Simulation summary

Crystal & Space group & Case & Functional & Remark & Result & observed \\
\hline
tetragonal CuS4Y2 & I4/mmm, no. 139 & - & DFT-PBEsol & - & density ρ 4.514 g/cc; avg. NN distance r_NN 2.444 angstrom; a 4.323 angstrom; unit-cell parameter c 14.55 angstrom; average nearest-neighbor distance at the 9-coordinate Y site 2.984 angstrom & - \\
WSSe & - & sheet, -1% biaxial strain in its plane & DFT-PBEsol & - & electron band mass 0.60 m_0 & - \\
rhombohedral Al2CdO6Zn2 & R3m, no. 160 & - & DFT (r2SCAN) & - & electron band mass 0.34 m_0 & - \\
MoSeTe & P63mc & - & r²SCAN+rVV10 & - & a 3.426 angstrom; unit-cell parameter c 13.60 angstrom; density ρ 7.265 g/cc; avg. NN distance r_NN 2.602 angstrom & - \\
Ge4S3SeTe4 & P3m1 & on the lattice of Sn4S3SeTe4 & rev-vdW-DF2 & doubtful: a control may not isolate what it is meant to, or may not be quite as described & density of states N(E) averaged over approximately E_F ± 0.4 eV 0.726 states/eV per atom & - \\
SrAgSF & P4/nmm & -3.6% uniaxial strain along [001] & DFT (r2SCAN) & - & theoretical minimum direct band gap 1.778 eV & - \\
rhombohedral AlGa2In2Sb5 & R3m, no. 160 & +1.5% biaxial strain in the (0001) plane & MACE-MPA-0+D3(BJ) (machine-learned potential) & - & volume per atom 31.7 A^3/atom & - \\
W3MoS4Se4 & P3m1 & - & GFN1-xTB (tight binding) & - & theoretical bandgap energy 0.97 eV & - \\
Sc2AlN3 & Immm & -3% biaxial strain in the (001) plane & r²SCANh & - & theoretical minimum direct band gap 2.528 eV & - \\
orthorhombic AlGaSe3 & Pmn21, no. 31 & - & DFT (r2SCAN) & - & hole effective mass (harmonic mean over directions) 0.930 m_0 & - \\
cubic Hf2KLaO6 & Fm-3m, no. 225 & - & DFT-PBE & doubtful & hole effective mass (harmonic mean over directions) 1.447 m_0 & - \\
fcc platinum & - & - & DFT-PBE & - & density of states N(E) averaged over approximately E_F ± 0.2 eV 1.894 states/eV per atom; average v_F 4.014 10⁵ m/s & - \\
ScAlO3 & R32 & +1.2% uniaxial strain along [0001] & rigid-ion Morse (force field) & - & volume per atom 10.2 A^3/atom & unstrained ScAlO3 (Pnma): volume = 9.30 Å³/atom (293 K, diffraction) \\
cubic FeIrMn6N2 & Fm-3m, no. 225 & - & SevenNet-l3i5 (machine-learned potential) & - & bulk modulus B_0 129 GPa & - \\
moschelite (dimercury diiodide) & - & at 3 GPa & rev-vdW-DF2 & - & electron band mass 0.14 m_0 & - \\
HfZrSi2O8 & I-4m2 & +1.2% uniaxial strain along [100] & DFT-PBE & - & unit-cell parameter c 5.997 angstrom; density ρ 5.622 g/cc; avg. NN distance r_NN 1.724 angstrom; shortest O–X distance (X in the first shell) 1.640 angstrom; largest O–ligand distance in the first coordination shell 1.642 angstrom; strain averaged over the two transverse directions -0.200 % & - \\
trigonal Al2HfSi2Zr & P-3m1, no. 164 & - & DFT-PBE & - & density of states N(E) averaged over approximately E_F ± 0.2 eV 0.753 states/eV per atom & - \\
rhombohedral FNNi2 & R3m, no. 160 & - & DFT (r2SCAN) & - & density of states N(E) averaged over approximately E_F ± 0.2 eV 0.734 states/eV per atom; average v_F 1.916 10⁵ m/s; spin polarization near the Fermi level -34.59 %; largest local magnetic moment (spin contribution) 0.726 Bohr magnetons & - \\
tetragonal Al2BiLaO6 & I-42m, no. 121 & - & DFT (r2SCAN) & - & theoretical bandgap energy 3.01 eV & - \\
vacancy-ordered double perovskite cesium hexachlorotellurate(IV) & Fm-3m, no. 225 & - & WC & - & theoretical bandgap energy 2.60 eV & optical gap = 3.15 eV (powder, 300 K, UV-vis absorption) \\
rhombohedral Co3GeIrSi3 & R3, no. 146 & at 7.5 GPa & SevenNet-l3i5 (machine-learned potential) & - & wavenumber of the lowest-lying optical phonon at the Brillouin zone centre (negative if imaginary) 111.5 cm^-1 & - \\
wurtzite cadmium(II) selenide & - & - & SevenNet-l3i5+D3(BJ) (machine-learned potential) & - & G_VRH 11.79 GPa; Hill-averaged Young's modulus 32.75 GPa; C11 65.20 GPa; C12 44.13 GPa; C13 37.00 GPa; C33 77.22 GPa & shear modulus = 15.29 GPa (polycrystal, 295 K, from pulse-echo speeds of sound), Young's modulus = 50 GPa, C11 = 74.9 GPa (wurtzite, single crystal, 298 K, adiabatic), C12 = 46.1 GPa, C13 = 39.3 GPa (hexagonal, point group 6mm, single crystal), C33 = 83.6 GPa (single crystal, 298 K) \\
tetragonal AgBr2Na & P4/mmm, no. 123 & - & DFT (r2SCAN) & - & theoretical minimum direct band gap 3.232 eV & - \\
hexagonal ScY & P-6m2, no. 187 & +2.4% biaxial strain in the (0001) plane & DFT-PBEsol & - & (0001) out-of-plane strain -1.306 % & - \\